formula  symmetry  case  lab value  method  result
As2S5  P-1, No. 2  -  -  r2SCAN meta-GGA  magnetic moment per atom 0.00 μ_B/atom
BiAgSBr2  Cmcm, No. 63  -  -  r2SCAN+rVV10  incompressibility 44 GPa
Cd3Te2Se  P3m1, No. 156  (11-20) slab  -  r2SCAN+rVV10  surface energy 0.37 J/m²
Mg3VO4  P2/c  -  -  G₀W₀@HSE06  smallest direct QP gap between same-spin bands from one-shot GW on HSE06 4.26 eV; CBM exchange splitting (G0W0, HSE06 starting point) 0.00 eV; QP energy gap Eg from HSE06-based G0W0 4.26 eV; exchange splitting of the valence band maximum from G0W0 on top of HSE06 0.00 eV
chalcopyrite GaAgSe2  I-42d, No. 122  -  volume 24.42 Å³/atom (diffraction)  r2SCAN+rVV10  volume per atom 24.5 Å³ per atom
WGe2  I4/mmm  -  -  r2SCAN meta-GGA  E_f 0.13 eV/atom
Ni7As  Fm-3m, No. 225  -  -  r2SCAN meta-GGA  incompressibility 206 GPa
CrTi4C4  I4/m, No. 87  -  -  r2SCAN meta-GGA  ρ 4.90 g/cm^3; decomposition energy (negative if stable) 81 meV atom⁻¹; energy of cohesion 6.64 eV/atom; N(EF) 0.25 per eV per atom